DFT results

1. monoclinic MgZn$_{3}$S$_{2}$Se$_{2}$ (C2): DFT (PBEsol) highest Γ-point phonon frequency of the simulation cell 352.9 cm⁻¹, mixing enthalpy with respect to I$\bar{4}$2d Mg$_{2}$SSe and I$\bar{4}$2d Zn$_{2}$SSe 9.272 meV per atom
2. orthorhombic Hf$_{2}$PbGeO$_{8}$ (Cmmm): DFT (PBEsol) (remark: doubtful) static dielectric constant ε$_{0}$ 22.1
3. orthorhombic HfPd (Pmma): hybrid DFT (HSE06) theoretical bandgap energy 0.00 eV
4. InAlBP3 (Pmn21): optPBE-vdW hole effective mass (harmonic mean over directions) 0.265 m_e
5. orthorhombic Cu$_{2}$SnTe$_{3}$ (Imm2), biaxially strained by +1.6% in the (001) plane: DFT (r2SCAN) N(E) within ~0.2 eV of E$_{F}$ 0.103 states/eV per atom, energy difference ΔE with respect to the unstrained lattice 2.819 meV per atom, mean in-plane stress (negative in compression) 0.961 GPa
6. orthorhombic YLa$_{2}$Al$_{2}$ (Cmmm): DFT (PBEsol) ΔH$_{f}$ -0.19 eV atom⁻¹
7. Pt5Pb3 (Cmmm): DFT (PBEsol) atomic volume 18.5 Å³ per atom
8. tetragonal Ce$_{2}$NBi (P4/nmm): DFT (PBEsol) atomic volume 24.1 Å³ per atom
9. rhombohedral GeSc$_{2}$STe$_{3}$ (R3m), biaxially strained by -1% in the (0001) plane: rVV10 wavenumber of the lowest-lying optical phonon at the Brillouin zone centre (negative if imaginary) 32.83 cm⁻¹
10. tetragonal MgSnO$_{2}$ (I4mm), biaxially strained by +1% in the (100) plane: HSE06+D3 atomic volume 16.8 Å³ per atom
11. MgLaAu2Zn2 (No. 164): PET-OMat-S (machine-learned potential) ΔH$_{f}$ -0.59 eV atom⁻¹
12. trigonal Y$_{3}$PdAg$_{2}$ (P$\bar{3}$m1): r2SCAN+SOC N(E) within ~0.2 eV of E$_{F}$ 0.627 states/eV per atom
13. tetragonal Sr$_{2}$Rh$_{2}$GeSi (P4mm): DFT (PBEsol) (remark: without LO-TO splitting) highest Γ-point phonon frequency 351 cm⁻¹
14. CaRuPtSi2 (I-4m2): DFT (LDA) wavenumber of the lowest-lying optical phonon at the Brillouin zone centre (negative if imaginary) 148.2 cm⁻¹
15. tetragonal AcCuOTe (P4/nmm): MACE-MPA-0 (machine-learned potential) atomic volume 21.9 Å³ per atom
16. Ga2Al2AsSb3 (P3m1), +2% biaxial strain in the (11-20) plane: PET-MAD-S 1.6 (machine-learned potential) energy difference ΔE with respect to the unstrained lattice 7.625 meV per atom, mean in-plane stress (negative in compression) 2.152 GPa
17. orthorhombic dipotassium disulfide (KS) (Immm): DFT (r2SCAN) wavenumber of the lowest-lying optical phonon at the Brillouin zone centre (negative if imaginary) 97.27 cm⁻¹, average ε$_{∞}$ 2.761, polarization-averaged long-wavelength refractive index 1.662
18. tetragonal LaGd$_{2}$In (P4/mmm): MACE-MPA-0 (machine-learned potential) (remark: not the ground state) atomic volume 31.0 Å³ per atom
19. Cu2HgGeS2Te2 (C2), -1% biaxial strain in the (010) plane: hybrid DFT (HSE06) theoretical bandgap energy 0.71 eV
20. Sr2Ca4P3At3 (C2/m): HSE03 theoretical bandgap energy 2.30 eV
21. orthorhombic RaAlInTe$_{4}$ (I222), uniaxial strain ∥ [100]: +1.2%: DFT (PBEsol) wavenumber of the lowest-lying optical phonon at the Brillouin zone centre (negative if imaginary) 22.37 cm⁻¹
22. orthorhombic ZnGaAsO (Pca2$_{1}$): SevenNet-l3i5 (machine-learned potential) ΔH$_{f}$ -0.70 eV atom⁻¹
23. trigonal Cd$_{5}$ZnS$_{6}$ (P3m1): BEEF-vdW atomic volume 25.6 Å³ per atom
24. tetragonal In$_{4}$AsSb$_{3}$ (P$\bar{4}$m2): TM ΔH$_{f}$ -0.05 eV atom⁻¹
25. orthorhombic KAuS (Cmcm): DFT (LDA) atomic volume 24.8 Å³ per atom [observed: volume = 26.89 Å³/atom (diffraction)]
26. BaIr2Cu (R3m): hybrid DFT (HSE06) atomic volume 22.5 Å³ per atom
27. orthorhombic lanthanum yttrium oxide (Pnma), biaxially strained by +1.2% in the (001) plane: GW (G₀W₀@PBEsol) theoretical bandgap energy 7.37 eV
28. tetragonal Cd$_{2}$SnSiN$_{4}$ (I$\bar{4}$): DFT (LDA) effective mass of electrons 0.14 m_e
29. S3 Se1 V1 W1 (P3m1, #156), biaxial ε∥ = +0.5%, (0001) plane: MS2 N(E) within ~0.2 eV of E$_{F}$ 0.229 states/eV per atom, DOS spin polarization near E$_{F}$ -64.50 %, largest on-site spin moment 0.933 Bohr magnetons
30. tetragonal Cd$_{4}$HgS$_{5}$ (I$\bar{4}$): DFT (PBEsol) wavenumber of the lowest-lying optical phonon at the Brillouin zone centre (negative if imaginary) 42.08 cm⁻¹
31. rhombohedral ScAl$_{2}$CNO (R$\bar{3}$m), uniaxial strain ∥ [11$\bar{2}$0]: +3%: DFT (r2SCAN) (remark: without LO-TO splitting) highest Γ-point phonon frequency 776 cm⁻¹
32. monoclinic Sb$_{3}$ScSe$_{2}$S$_{2}$Te$_{2}$ (Cm): r2SCAN+D3(BJ) theoretical bandgap energy 0.95 eV